{"formula": "wurtzite InAs", "sg": "P63mc", "case": "(11-20) surface, 4.4 Å film", "xc": "DFT-PBE", "E_vac − E_CBM [eV]": 3.50, "lab value": "InAs (cubic, F-43m): electron affinity 4.9 eV"}
{"formula": "rhombohedral SeSn₂Te", "sg": "#166", "case": "(112̄0) slab, 8.6 Å thin film", "xc": "DFT-PBE", "E_vac − E_CBM [eV]": 3.93}
{"formula": "SbScSeTe₂", "case": "ultrathin sheet", "xc": "WC", "remark": "doubtful", "E_vac − E_CBM [eV]": 4.89}
{"formula": "tetragonal lanthanum copper oxyselenide", "sg": "#129", "case": "(100) slab, 8.0 Å thin film", "xc": "PBE+U+D3", "E_vac − E_CBM [eV]": 1.97}
{"formula": "rhombohedral AlAsGa₃P₃", "sg": "#160", "case": "(112̄0) slab, 9.7 Å thin film", "xc": "vdW-DF-C09", "E_vac − E_CBM [eV]": 4.37}
{"formula": "Ga2AlAs2Sb", "sg": "I-4m2", "case": "(100) surface, 8.4 Å film", "xc": "DFT-PBE", "E_vac − E_CBM [eV]": 3.97}
{"formula": "rock-salt potassium iodide", "case": "(001) slab, 7.0 Å thin film", "xc": "SCAN", "E_vac − E_CBM [eV]": 1.27, "lab value": "KI (Fm-3m): electron affinity 1.1 eV"}
{"formula": "orthorhombic Ge₂Si₃Sn", "sg": "#44", "case": "(010) slab, d_slab = 6.0 Å, hydrogen termination", "xc": "HSE06@PBE", "E_vac − E_CBM [eV]": 3.13}
{"formula": "rhombohedral HfI₂N₂Zr", "sg": "#160", "case": "ultrathin sheet, N = 3 layers", "xc": "HSEsol", "remark": "doubtful", "E_vac − E_CBM [eV]": 4.01}
{"formula": "magnesia", "case": "(110) slab, 10.4 Å thin film", "xc": "DFT-r2SCAN", "E_vac − E_CBM [eV]": 2.14, "lab value": "MgO (Fm-3m): electron affinity 0.85 eV"}
{"formula": "Hf₂PtS₈Zr", "case": "ultrathin sheet", "xc": "DFT-PBEsol", "E_vac − E_CBM [eV]": 5.41}
{"formula": "cubic lithium zinc nitride", "sg": "#216", "case": "(110) slab, 8.7 Å thin film", "xc": "RPBE+D3", "E_vac − E_CBM [eV]": 3.17}
{"formula": "gallium antimonide", "case": "(110) slab, 11.0 Å thin film", "xc": "r2SCAN+D4", "E_vac − E_CBM [eV]": 3.99, "lab value": "electron affinity 4.06 eV (single crystal, (110) face, photoelectric threshold minus gap)"}
{"formula": "BiSbSe2Te", "sg": "R3m", "case": "sheet, 1 layer", "xc": "HSE03", "remark": "doubtful: the run may have ended in a false, metastable or unconverged electronic or spin state", "E_vac − E_CBM [eV]": 4.69}
{"formula": "GeSiO4", "sg": "C2221", "case": "(110) surface, 15.0 Å film", "xc": "DFT (LDA)", "E_vac − E_CBM [eV]": 4.42}
{"formula": "α-germanium monotelluride", "case": "(112̄0) slab, 6.2 Å thin film", "xc": "BLYP", "E_vac − E_CBM [eV]": 3.98, "lab value": "GeTe (R3m): electron affinity 4.2 eV (2e+20 carriers per cm³, from Al-Al2O3-GeTe junction, tunnelling)"}
{"formula": "hexagonal Ba₂CLi₂S", "sg": "#187", "case": "(112̄0) slab, 8.3 Å thin film", "xc": "MS2", "E_vac − E_CBM [eV]": 2.02}
{"formula": "rhombohedral Be₃S₂Te₂Zn", "sg": "#160", "case": "(112̄0) slab, 5.8 Å thin film", "xc": "vdW-DF-cx", "E_vac − E_CBM [eV]": 4.23}
{"formula": "orthorhombic Pb₂Se₂SnTe", "sg": "#44", "case": "(100) slab, 8.7 Å thin film", "xc": "DFT-PBE", "E_vac − E_CBM [eV]": 3.81}
{"formula": "monoclinic cobalt diphosphide", "sg": "#14", "case": "(010) slab, 5.5 Å thin film", "xc": "r2SCAN+rVV10", "E_vac − E_CBM [eV]": 4.94}
{"formula": "In2AlAs3", "sg": "Imm2", "case": "(010) surface, 12.6 Å film", "xc": "HSE06@PBE", "E_vac − E_CBM [eV]": 3.72}
{"formula": "zinc-blende SiGe", "sg": "F-43m", "case": "(110) surface, 15.7 Å film, hydrogen-capped", "xc": "HSE06@PBE", "E_vac − E_CBM [eV]": 3.33}
{"formula": "2H-SSeW", "case": "ultrathin sheet, N = 2 layers", "xc": "DFT-PBE", "remark": "doubtful", "E_vac − E_CBM [eV]": 3.28}
{"formula": "rock-salt CdS", "sg": "Fm-3m", "case": "(001) surface, 16.2 Å film", "xc": "DFT-PBE", "E_vac − E_CBM [eV]": 4.86, "lab value": "CdS (P63mc): electron affinity 4.8 eV (single crystal, photoemission)"}